First-principles data

With GGA-PBEsol, we obtain for tetragonal AgTi2 in I4/mmm a mass per unit volume of 6.803 g cm⁻³, an average nearest-neighbor distance of 2.808 angstrom, a unit-cell parameter a of 2.884 angstrom, a c of 11.95 angstrom and an average of the 12 shortest interatomic distances from the Ti site of 2.849 angstrom. Experiment gives it a = 2.95 Å (MoSi2 type (C11b)).

Calculations on Au8WSSe6 in P3m1 with r²SCAN yield a theoretical electronic band gap of 0.0 eV.

With optB88-vdW, we obtain for hexagonal B2Ir3Zr in P6/mmm a D(E) averaged from about 0.2 eV below to about 0.2 eV above EF of 0.383 states/eV per atom.

With PBE+D3(BJ), we obtain for trigonal Mo4S3Se5 in P3m1 (+1.6% (0001) biaxial strain) a theoretical electronic band gap of 0.4 eV.

Calculations on orthorhombic HfLi2PbSe4 in Pmm2 (pressure: 1 GPa) with WC yield a volume of 22 Å³ per atom.

Calculations on rhombohedral GdScTe2 in R-3m (-0.8% uniaxial strain parallel to [1-100]) with GGA-PBEsol yield a theoretical electronic band gap of 0.0 eV.

With r²SCAN, we obtain for B2 AlPt a volume of 14 Å³ per atom.

With GGA-PBE, we obtain for hexagonal CaClF in P6_3/mmc (-0.75% uniaxial strain parallel to [1-100]) a unit-cell parameter a of 3.908 angstrom, a c of 8.415 angstrom, a mass per unit volume of 2.802 g cm⁻³, an average nearest-neighbor distance of 2.526 angstrom, a min. F–1NN distance of 2.260 angstrom and a longest center-to-vertex distance in the F coordination polyhedron of 2.266 angstrom.

Calculations on trigonal OPt2 in P-3m1 with r²SCAN yield a volume of 13 Å³ per atom.

With HSE06@PBE, we obtain for orthorhombic InS in Pnnm (+4.5% shear strain between [100] and [001]) a theoretical electronic band gap of 1.5 eV. In the lab, unstrained InS (Pnnm) shows a band gap of 1.9 eV (single crystal, 300 K, optical measurements).

Calculations on monoclinic Al2CoNi in P2/m (+1.5% (010) biaxial strain) with WC yield a magnetization M of 0.2 μ_B/atom.

With GGA-PBEsol, we obtain for orthorhombic Pb3Si5 in Pmm2 (+1% uniaxial strain parallel to [100]) a D(E) averaged from about 0.2 eV below to about 0.2 eV above EF of 0.259 states/eV per atom, a strain energy of 0.270 meV atom⁻¹ and a σ_uniaxial (tensile > 0) of 0.409 GPa.

Calculations on Co3Cu3Cd2N2 in P-4m2 (+2.4% biaxial strain in the (001) plane, other dimensions held) with HSE03 yield a highest spin moment of any atom of 1.718 μ_B.

With GGA-PBE, we obtain for monoclinic Al4As6Ga3P in Cm (+2% (100) biaxial strain) a theoretical electronic band gap of 0.8 eV.

With DFT-LDA, we obtain for La2NF2Br in P-6m2 a formation energy from the elements of -3.0 eV per atom.

With TPSS, we obtain for hexagonal CrN3Ta2 in P-6 (remark: doubtful: it includes the strain energy of another functional's geometry) a formation energy from the elements of -0.8 eV per atom.

With PET-OMAD-S (machine-learned potential), we obtain for cubic HK in Fm-3m a shear modulus (VRH average) of 10.77 GPa, a VRH-averaged elastic modulus E of 25.75 GPa, a c11 of 30.96 GPa, a c12 of 5.62 GPa, a c44 of 9.67 GPa and a Poisson's ratio (Hill) of 0.195.

Calculations on gamma-Mg2O4Si (applied [001]–[110] shear of +5.4%) with HSE06+D3(BJ) yield a theoretical direct band gap of 6.450 eV. In experiments on unstrained Mg2O4Si (forsterite, olivine, Pnma), the band gap is 8.8 eV (approximate).

Calculations on trigonal Cd8S5Se3 in P3m1 with r²SCAN yield a volume of 27 Å³ per atom.

Calculations on orthorhombic Ge2TiZr in Cmmm (pressure: 5 GPa) with DFT-LDA yield a D(E) averaged from about 0.2 eV below to about 0.2 eV above EF of 0.496 states/eV per atom and an average electron speed at the Fermi level of 3.476 10⁵ m/s.

With PBE+D3(BJ), we obtain for SnZrGe2Se8 in Pmm2 (at 8 GPa) a D(E) averaged from about 0.4 eV below to about 0.4 eV above EF of 0.415 states/eV per atom.

Calculations on hcp Co (-4.5% (0001) biaxial strain) with GGA-PBE yield a unit-cell parameter a of 2.376 angstrom, a c of 4.138 angstrom, a mass per unit volume of 9.674 g cm⁻³, an average nearest-neighbor distance of 2.376 angstrom, a min. Co–1NN distance of 2.376 angstrom and a longest center-to-vertex distance in the Co coordination polyhedron of 2.482 angstrom. Experimentally, unstrained Co (P63/mmc) has a = 2.51, c = 4.09 Å. Experimentally, unstrained Co (hexagonal, P63/mmc) has a density of 8.9 g/cm³ (298 K).

With r²SCAN, we obtain for rhombohedral BrCl4Na5 in R-3m (-2.25% (0001) biaxial strain) a strain energy of 4.507 meV atom⁻¹ and an average of the two in-plane principal stresses (tension taken as positive) of -1.298 GPa.

Calculations on Eu2Rh3Pb5 in Cmc21 with PBE+U yield a unit-cell parameter a of 4.669 angstrom, a unit cell dimension b of 27.86 angstrom and a c of 7.585 angstrom.

Calculations on trigonal Mo2W in P-3m1 (+1.5% uniaxial strain parallel to [0001]) with PET-OMat-S (machine-learned potential) (remark: without LO-TO splitting) yield a top zone-centre optical mode of 232 cm⁻¹.

Calculations on GaAlN2 in P3m1 (+1% biaxial strain in the (0001) plane) with WC yield a theoretical direct band gap of 2.473 eV.

With PET-OMat-S (machine-learned potential), we obtain for PtCo2NiSi4 in Pm (remark: without LO-TO splitting) a top zone-centre optical mode of 431 cm⁻¹.

Calculations on cubic AlLiLu4S8 in F-43m with GGA-PBEsol yield an electron band mass of 0.39 m_0.

Calculations on zinc-blende AlN (+2% (111) biaxial strain) with WC yield an electron band mass of 0.36 m_0.

Calculations on tetragonal SSiZr in P4/nmm (+2.4% (001) biaxial strain) with MACE-MPA-0+D3(BJ) (machine-learned potential) yield a volume of 17 Å³ per atom. In experiments on unstrained SSiZr (P4/nmm), the volume is 16.86 Å³/atom (diffraction).

Calculations on trigonal C4GeSi4Sn in P3m1 (+0.8% (11-20) biaxial strain) with GFN1-xTB (tight binding) yield a volume of 14 Å³ per atom.

With SevenNet-0 (machine-learned potential), we obtain for monoclinic GeIn4N6Zn in Cm a formation energy from the elements of 0.0 eV per atom.